Computed values

1. Cs4I2O9 in P-6m2, no spin: DFT (PBE) calculated minimum direct energy gap 1.96 eV
2. AgP2O6 in P2/m: DFT (r2SCAN) calculated minimum direct energy gap 0.89 eV
3. SrBeGe2S6 in I4/mcm: hybrid DFT (HSE06) calculated minimum direct energy gap 3.25 eV
4. double perovskite Ba2YBiO6 in Fm-3m: hybrid DFT (HSE06) calculated minimum direct energy gap 3.84 eV
5. ReSeBr3 in C2/m: hybrid DFT (HSE06) calculated minimum direct energy gap 0.95 eV
6. PbFCl-type zirconium oxysulfide: hybrid DFT (HSE06) calculated minimum direct energy gap 1.63 eV
7. AlSbO4 in P-421m: r2SCANh calculated minimum direct energy gap 3.64 eV, ρ_calc 5.82 g/cc, energy relative to the most stable decomposition products -108 meV atom⁻¹
8. chromium niobate in Cmcm: r2SCAN+U calculated minimum direct energy gap 1.40 eV [experiment: CrNbO4 (alloy, P42/mnm): band gap 2.39 eV (UV-vis diffuse reflectance)]
9. Tl2SnAs2S6 in P-3: hybrid DFT (HSE06) calculated minimum direct energy gap 1.80 eV [experiment: band gap 1.68 eV (powder, diffuse reflectance)]
10. Sr2ScTaO6 in I4/m: hybrid DFT (HSE06) calculated minimum direct energy gap 5.09 eV
11. K2HfI6 in I4/m: r2SCAN+rVV10 calculated minimum direct energy gap 2.52 eV
12. lead lutetium tantalate in C2/c: hybrid DFT (HSE06) calculated minimum direct energy gap 3.69 eV
13. silane in I-43m: DFT (PBE) calculated minimum direct energy gap 6.93 eV
14. LiLaS2 in Pmmn: hybrid DFT (HSE06) calculated minimum direct energy gap 2.41 eV, ρ_calc 3.94 g/cc
15. RbBe2F5 in R3: r2SCAN+rVV10 calculated minimum direct energy gap 7.65 eV
16. CoMnSe2 in R3m: hybrid DFT (HSE06) calculated minimum direct energy gap 2.52 eV
17. K2PdAs2 in Cmcm: hybrid DFT (HSE06) calculated minimum direct energy gap 1.61 eV
18. NaBa2BiH2 in Pnma: DFT (r2SCAN) calculated minimum direct energy gap 1.53 eV
19. LiAgTa2O6 in I4/mmm: DFT (r2SCAN) calculated minimum direct energy gap 2.09 eV
20. potassium ruthenate in P-62m: DFT (r2SCAN) calculated minimum direct energy gap 1.37 eV
21. PtGeSe in Pca21: hybrid DFT (HSE06) calculated minimum direct energy gap 1.54 eV
22. TmBS3 in P63/m: hybrid DFT (HSE06) (remark: 4f levels left out) calculated minimum direct energy gap 3.05 eV
23. HfVF6 in Fm-3m: hybrid DFT (HSE06) calculated minimum direct energy gap 4.13 eV, ρ_calc 4.20 g/cc
24. KNaB2S4 in C2: hybrid DFT (HSE06) calculated minimum direct energy gap 3.95 eV
25. Mg3PN in Imma: hybrid DFT (HSE06) calculated minimum direct energy gap 2.44 eV
26. CaFeF4 in I4/mcm: r2SCAN+U calculated minimum direct energy gap 3.33 eV
27. indium oxyfluoride in F-43m: hybrid DFT (HSE06) calculated minimum direct energy gap 3.31 eV
28. Cs2LaNpO6 in Fm-3m: hybrid DFT (HSE06) calculated minimum direct energy gap 2.95 eV
29. TiVO4 in Pnc2: hybrid DFT (HSE06) calculated minimum direct energy gap 2.17 eV
30. SrFeSiO4 in Cc: r2SCAN+U calculated minimum direct energy gap 2.38 eV
31. NaCoF4 in P21/c: r2SCAN+U calculated minimum direct energy gap 2.81 eV
32. BiSnBr2 in P21/m: hybrid DFT (HSE06) calculated minimum direct energy gap 0.67 eV